Calculated properties

Calculations on trigonal Sn4SrBaAs4 (#164) with DFT-HSE06 yield a calculated smallest valence-to-conduction band separation at the same k-point of 0.22 eV, a theoretical density of 5.43 g/cc and an energy above the convex hull of competing phases of 40 meV per atom.
As measured, TaBO4 (behierite, I41/amd) has a density of 7.86 g/cm³. With PBE0, we obtain for tetragonal TaBO4 (#88) a calculated smallest valence-to-conduction band separation at the same k-point of 5.70 eV, a theoretical density of 8.78 g/cc and an energy above the convex hull of competing phases of 221 meV per atom.
Calculations on K3LuI6 (C2) with DFT-HSE06 yield a calculated smallest valence-to-conduction band separation at the same k-point of 4.69 eV.
With DFT-HSE06, we obtain for cubic PaKF6 (#225) a calculated smallest valence-to-conduction band separation at the same k-point of 7.04 eV.
Calculations on perovskite MnNaF3 with DFT-PBE yield a calculated smallest valence-to-conduction band separation at the same k-point of 2.39 eV.
With DFT-HSE06, we obtain for MgGaSbTe (Pmm2) a calculated smallest valence-to-conduction band separation at the same k-point of 1.21 eV.
With r2SCAN+U+rVV10, we obtain for monoclinic VCrI2Cl2 (#15) a calculated smallest valence-to-conduction band separation at the same k-point of 1.22 eV.
With DFT-HSE06, we obtain for monoclinic Nd2O4 (#12) (remark: 4f levels left out) a calculated smallest valence-to-conduction band separation at the same k-point of 5.42 eV.
Experiment gives PbBi2Se4 (R-3m) a band gap of 0.32 eV. With DFT-PBE, we obtain for PbBi2Se4 (R-3m) a calculated smallest valence-to-conduction band separation at the same k-point of 0.82 eV.
With DFT-HSE06, we obtain for trigonal Cd2P2O7 (#162) a calculated smallest valence-to-conduction band separation at the same k-point of 5.04 eV.
Calculations on CaAgFeF6 (R-3) with DFT-r2SCAN yield a calculated smallest valence-to-conduction band separation at the same k-point of 1.50 eV.
With DFT-HSE06, we obtain for triclinic NaF2 (#2) a calculated smallest valence-to-conduction band separation at the same k-point of 4.36 eV.
Experimentally, K2O (CaF2 type, Fm-3m) has a density of 2.32 g/cm³. Calculations on cubic K2O (#227) with DFT-HSE06 yield a calculated smallest valence-to-conduction band separation at the same k-point of 1.13 eV, a theoretical density of 0.81 g/cc and an energy above the convex hull of competing phases of 229 meV per atom.
Calculations on monoclinic SnRb2GeF6 (#6) with DFT-HSE06 yield a calculated smallest valence-to-conduction band separation at the same k-point of 4.79 eV.
As measured, AgI (P63mc) has a band gap of 2.8 eV. With DFT-HSE06, we obtain for tetragonal AgI (#139) a calculated smallest valence-to-conduction band separation at the same k-point of 2.28 eV.
Calculations on monoclinic VAgRb2Cl6 (#12) with DFT-HSE06 yield a calculated smallest valence-to-conduction band separation at the same k-point of 2.65 eV.
Calculations on monoclinic VKSi2O6 (#15) with r2SCAN+U yield a calculated smallest valence-to-conduction band separation at the same k-point of 1.51 eV.
Calculations on BaLa2O4 (Cmcm) with DFT-HSE06 yield a calculated smallest valence-to-conduction band separation at the same k-point of 4.06 eV.
Calculations on orthorhombic BiF3 (#40) with DFT-HSE06 yield a calculated smallest valence-to-conduction band separation at the same k-point of 6.78 eV.
Calculations on rhombohedral TaLi2SbO6 (#146) with DFT-HSE06 yield a calculated smallest valence-to-conduction band separation at the same k-point of 5.32 eV.
Calculations on orthorhombic ScOF (#59) with DFT-HSE06 yield a calculated smallest valence-to-conduction band separation at the same k-point of 6.55 eV.
When BaAlBO3F2 (P-62c) is measured, the optical gap is 7.52 eV (UV absorption edge). Calculations on hexagonal BaAlBO3F2 (#190) with DFT-HSE06 yield a calculated smallest valence-to-conduction band separation at the same k-point of 8.40 eV.
With DFT-HSE06, we obtain for orthorhombic CuCs2As (#63) a calculated smallest valence-to-conduction band separation at the same k-point of 1.70 eV, a theoretical density of 4.70 g/cc and an energy above the convex hull of competing phases of -21 meV per atom.
Calculations on NaPbLuF6 (P-62c) with PBE0 yield a calculated smallest valence-to-conduction band separation at the same k-point of 6.55 eV and a theoretical density of 7.34 g/cc.
Calculations on Ca3Mg3Sb4 (P3m1) with DFT-HSE06 yield a calculated smallest valence-to-conduction band separation at the same k-point of 1.98 eV.
Calculations on monoclinic Be3H4F2 (#5) with DFT-r2SCAN yield a calculated smallest valence-to-conduction band separation at the same k-point of 6.99 eV.
With DFT-HSE06, we obtain for cubic ScBiBa2O6 (#225) a calculated smallest valence-to-conduction band separation at the same k-point of 3.59 eV and a calculated energy gap including spin-orbit interaction of 3.59 eV.
Calculations on cubic Be2FeH6 (#225) with DFT-r2SCAN yield a calculated smallest valence-to-conduction band separation at the same k-point of 2.83 eV.
With DFT-HSE06, we obtain for trigonal Hf2Lu2Ba2O9 (#143) a calculated smallest valence-to-conduction band separation at the same k-point of 5.14 eV, a theoretical density of 8.73 g/cc and an energy above the convex hull of competing phases of 69 meV per atom.
With DFT-PBE, we obtain for GaMo4S8 (R3m) a calculated smallest valence-to-conduction band separation at the same k-point of 0.21 eV.
With DFT-HSE06, we obtain for orthorhombic Nb2Tl2O7 (#74) a calculated smallest valence-to-conduction band separation at the same k-point of 0.84 eV and a theoretical density of 7.86 g/cc.
With DFT-HSE06, we obtain for orthorhombic ZnBa2As2 (#72) a calculated smallest valence-to-conduction band separation at the same k-point of 1.36 eV, a theoretical density of 5.29 g/cc and an energy above the convex hull of competing phases of -68 meV per atom.